Computed values

formula	symmetry	case	experiment	method	remark	result
B2 Co1 Fe2 Ni1	Fmm2	+2.25% (001) biaxial strain	-	DFT-LDA	-	density of states within about 0.2 eV of the Fermi level 1.097 states/eV per atom; spin polarisation near the Fermi level -34.65 %; largest spin moment on one atom 1.456 μB; mean in-plane stress, positive in tension 8.496 GPa
Ge3 N8 Si3	R-3m	uniaxially strained by -1.2% along [0001]	-	HSE06@PBE	-	computed band gap 4.0 eV
Ge1 Ni4 Si3	Pm	-	-	GGA-PBEsol	-	density of states within about 0.2 eV of the Fermi level 0.262 states/eV per atom
ZnAl	Fd-3m	-	-	WC	-	density of states within about 0.2 eV of the Fermi level 0.349 states/eV per atom; mean Fermi velocity 13.40 10⁵ m/s
Mo2 Sc1 V1	P2/m	-	-	GGA-PBE	-	volume 16 Å³/atom
S5 Sn1 W1	C2	-	-	WC	-	computed smallest direct gap 0.215 eV
Co2 Ge1 Pd2 Si1	P-6m2	-	-	GGA-PBE	not the ground state; doubtful	formation energy -0.2 eV/atom
In4GaAlN6	P3m1	-1% uniaxial strain along [11-20]	-	DFT-LDA	-	lattice constant a 3.374 Å; lattice constant c 16.61 Å; density 6.536 g/cm³; mean distance to the nearest neighbour 2.012 Å; shortest distance from Al to its first shell of neighbours 1.857 Å; longest distance from Al to its first shell of neighbours 2.018 Å
wurtzite magnesium selenide	P6_3mc	-	MgSe (zinc blende, F-43m): band gap 4.05 eV (300 K)	PBE+D4	-	computed smallest direct gap 2.662 eV
Ga1 In1 Te2	P-6m2	-	-	PET-OMat-S+D3(BJ) (machine-learned potential)	without LO-TO splitting	highest zone-center phonon frequency 269 cm-1
Al1 B7 P8	P-6m2	pressurized to 4.5 GPa	-	PBE+D3(BJ)	-	lattice constant a 6.537 Å; lattice constant c 6.256 Å; density 2.514 g/cm³; mean distance to the nearest neighbour 1.866 Å; shortest distance from B to its first shell of neighbours 1.801 Å; longest distance from B to its first shell of neighbours 1.888 Å
Ga3InN4	Cm	-	In0.25Ga0.75N (alloy, wurtzite, P63mc): band gap 2.71 eV (film, spectroscopic ellipsometry)	HSE06@PBE	-	computed smallest direct gap 1.931 eV
Pb3SnTe4	P4/mmm	+2.4% biaxial strain in the (001) plane, other dimensions held	-	AM05	-	hole mass (harmonic mean over directions) 0.090 m_e; mean in-plane stress, positive in tension 2.616 GPa
B1 aluminum nitride	-	-	a = 4.045 Å (powder); AlN (point group 6mm, P63mc): density 3.26 g/cm³	GGA-PBE	-	density 4.041 g/cm³; mean distance to the nearest neighbour 2.035 Å; lattice constant a 4.069 Å; mean distance from the Al site to its 6 nearest neighbours 2.035 Å
ZnGeN2	R3m	on the lattice of ZnSiN2	unstrained ZnGeN2 (Pna21): highest zone-centre phonon 785.9 cm⁻¹ (single crystal, polarized micro-Raman)	PBE+D3(BJ)	without LO-TO splitting	highest zone-center phonon frequency 849 cm-1
MnHg2Te3	Cm	+4.5% shear strain between [010] and [001]	-	optB86b-vdW+U	-	net magnetic moment 0.0 μB/atom
Ba2 C6 Cd1 Pt1	Fm-3m	-	-	MACE-MPA-0 (machine-learned potential)	-	volume 18 Å³/atom
Ge5 Si1	P3m1	+2% (0001) biaxial strain	-	Tersoff (force field)	-	energy relative to the unstrained cell 10.05 meV/atom; mean in-plane stress, positive in tension 3.522 GPa
Bi2 Fe1 O6 Sc1	R3	-	-	GGA-PBE	-	density 7.520 g/cm³; mean distance to the nearest neighbour 2.071 Å; lattice constant a 5.712 Å; lattice constant c 14.41 Å; mean distance from the Sc site to its 6 nearest neighbours 2.140 Å
Se1 Te1 W1	P-6m2	-	-	r²SCAN	doubtful: it includes the strain energy of another functional's geometry	formation energy -0.3 eV/atom
Nb1 O8 Ti2 Y1	I-4	-	-	GGA-PBE	-	lowest optical phonon at the zone centre (negative if imaginary) 60.95 cm⁻¹
Ge1 Mg1 O5 Ti1	Amm2	+2.4% (010) biaxial strain	-	SevenNet-l3i5 (machine-learned potential)	-	volume 12 Å³/atom
Mg1 O2 Zn1	R-3m	+1.2% (0001) biaxial strain	Mg0.5Zn0.5O (alloy): band gap 4.5 eV (film, metastable solid solution)	PBE+D3(BJ)	-	computed band gap 2.6 eV
WC-type niobium nitride	P-6m2	-	-	GGA-PBEsol	-	elastic constant C33 811.2 GPa; elastic constant C44 234.6 GPa
sodium bismuthide	Fm-3m	-	-	GGA-PBEsol	-	volume 27 Å³/atom
Al1 B5 N3 P3	C2	-	-	GFN1-xTB (tight binding)	-	lowest optical phonon at the zone centre (negative if imaginary) -136.7 cm⁻¹
Hf1 O6 Pb2 Sn1	Pmm2	-	-	GGA-PBE	-	mean electron effective mass 0.34 m_e
half-Heusler VNiAs	F-43m	-	-	GGA-PBEsol	-	density of states within about 0.2 eV of the Fermi level 0.925 states/eV per atom; mean Fermi velocity 1.511 10⁵ m/s; spin polarisation near the Fermi level 70.53 %; shear modulus (Hill average) 41.91 GPa; Young's modulus (Hill average) 115.5 GPa; elastic constant C11 202.5 GPa
SrSnSe3	Pnma	-	-	r²SCAN	doubtful: it includes the strain energy of another functional's geometry	formation energy -1.1 eV/atom
Mg1 O10 Si4 Zn1	Amm2	-	-	GGA-PBE	-	volume 10 Å³/atom
Mo1 Re1 S4	P-6m2	pressurized to 3 GPa	-	DFT-LDA	-	net magnetic moment 0.0 μB/atom
SnO2	P42/nmc	-	SnO2 (rutile, P42/mnm): highest zone-centre phonon 776 cm⁻¹ (single crystal, B2g, Raman)	PET-OMat-S (machine-learned potential)	without LO-TO splitting	highest zone-center phonon frequency 685 cm-1